Crystal; Symmetry; System; experiment; Functional; Remark; Result
Ta2W3 (001); P4/mmm; 8.0 Å film; -; optB88-vdW; -; electronic DOS in a window of about ±0.2 eV centered on the Fermi energy 1.398 states/eV per atom
LaCo2As2; I4/mmm; -; net moment = 0.176 μB/atom (with 1.98 Co atoms per formula unit, at 10 K, from the magnetisation in a field, on a polycrystal); DFT (PBEsol); -; magnetization M 0.33 μ_B/atom
InGa2AlAs4; Amm2; Zn substituting for Al, 1 in 4; -; PBEsol+D3(BJ); doubtful: it includes the strain energy of another functional's geometry; substitutional energy 0.92 eV
BaSr4Zn; P4/mmm; Ga substituting for Zn, 1 in 4; -; MACE-MPA-0 (machine-learned potential); -; substitutional energy -0.41 eV
Sr6SeTe5; C2/m; -; -; DFT (r2SCAN); doubtful; CBM effective mass 0.36 m0
Ti5Co6Ni; Immm; -; -; hybrid DFT (HSE06); -; computed VBM–CBM gap 0.00 eV
β-InSe; P63/mmc; Te incorporated on the In sublattice, 1 in 16; -; rev-vdW-DF2; -; "total spin magnetic moment of the cell 0.996 μ_B; maximum site-projected spin moment 0.290 μ_B"
TiIr5; Cmmm; (100) surface, 7.6 Å film; -; optPBE-vdW; doubtful: it includes the strain energy of another functional's geometry; E_surf 3.07 J/m^2
cubic perovskite TlMnCl3; Pm-3m; O incorporated on the Cl sublattice, 1 in 18; -; r2SCAN+rVV10; doubtful: it includes the strain energy of another functional's geometry; substitutional energy 0.83 eV
VNbO4 (001); I41/a; 5.1 Å film; -; HISS; -; computed VBM–CBM gap 3.05 eV
CdO; Pmmn; neutral Cd monovacancy (site 1 of 2), 24-atom cell, Cd-rich; -; revTPSS; doubtful: it includes the strain energy of another functional's geometry; energy of formation 4.83 eV
Ca2PbBr6; C2/m; free-standing 2D crystal, 1 layer; -; HSE06+D3; -; cleaving energy 0.12 J/m^2
Zn2SSe; Pmm2; P substituting for S (site 1 of 3), 1 in 6; -; DFT (r2SCAN); -; substitutional energy 2.51 eV
Au2SnSb (11-20); R3m; 6.2 Å film; -; vdW-DF-cx; doubtful: it includes the strain energy of another functional's geometry; E_surf 0.79 J/m^2
Nb3Au; Pm-3n; Lu incorporated on the Nb sublattice, 1 in 24; -; SOGGA11; -; electronic DOS in a window of about ±0.4 eV centered on the Fermi energy 1.106 states/eV per atom
MoIr3Al2 (110); P4/mmm; 4.1 Å film; -; DFT (r2SCAN); -; "mean nearest-neighbor separation 2.557 Å; extent of the slab's atomic coordinates along the surface normal 2.261 Å; shortest interatomic distance 2.546 Å"
PdNiCu; I4mm; neutral Cu monovacancy, 27-atom cell; -; DFT (PBEsol); -; "electronic DOS in a window of about ±0.4 eV centered on the Fermi energy 1.353 states/eV per atom; spin polarization near the Fermi level -42.93 %; maximum site-projected spin moment 0.631 μ_B"
MgLaAu4Zn2; R-3m; -; -; WC; -; electronic DOS in a window of about ±0.4 eV centered on the Fermi energy 0.419 states/eV per atom
Ti8Zn (001); I4/mmm; 7.8 Å film; -; DFT (PBEsol); -; work function φ 3.84 eV
Ti3MnCr4; Im-3m; -; -; mTASK; -; electronic DOS in a window of about ±0.4 eV centered on the Fermi energy 1.262 states/eV per atom
Rb2VF2Cl4; C2/m; -; -; hybrid DFT (HSE06); -; maximum site-projected spin moment 0.810 μ_B
ordered CdS0.5Se0.5 (100); Pmmn; 9.7 Å film; -; DFT (PBEsol); -; electronic DOS in a window of about ±0.2 eV centered on the Fermi energy 0.192 states/eV per atom
Zr4FeCu3; P4/mmm; (110) surface, 9.0 Å film; -; EAM (force field); -; E_surf 2.12 J/m^2
Si4C; R-3m; (11-20) surface, 7.0 Å film; -; DFT (r2SCAN); doubtful; electronic DOS in a window of about ±0.2 eV centered on the Fermi energy 0.336 states/eV per atom
CuGa4AlTe8; P-42m; neutral Te self-interstitial, 28-atom cell, from the pure elements; -; vdW-DF3-opt2; doubtful: it includes the strain energy of another functional's geometry; energy of formation 2.10 eV
Ta2AuAl (110); P4/mmm; 4.0 Å film; -; DFT (r2SCAN); -; work function φ 4.10 eV
Mg2Zn6S5Se3; P3m1; Al substituting for Zn (site 3 of 6), 1 in 18; -; SevenNet-0 (machine-learned potential); -; substitutional energy -0.35 eV
FePdSb4; P21/c; (010) surface, 9.5 Å film; -; r2SCAN+rVV10; doubtful: the cells may differ in a second way, such as a distortion that only some of them made, so their differences needn't come from the stated change; electronic DOS in a window of about ±0.2 eV centered on the Fermi energy 0.533 states/eV per atom
Ca3Mg2Zn2; -; (100) film, about 11 Å thick (on the ordered crystal's own axes); -; HISS; -; electronic DOS in a window of about ±0.2 eV centered on the Fermi energy 0.614 states/eV per atom
Pd6BC; P312; -; -; DFT (r2SCAN); -; bulk elastic modulus 190 GPa
PtTe (101); P42/mmc; 3.4 Å film; -; optB88-vdW; doubtful: it includes the strain energy of another functional's geometry; E_surf 0.80 J/m^2
MoN; P63/mmc; Pt incorporated on the Mo sublattice (site 2 of 2), 1 in 16; -; DFT (r2SCAN); -; substitutional energy 4.47 eV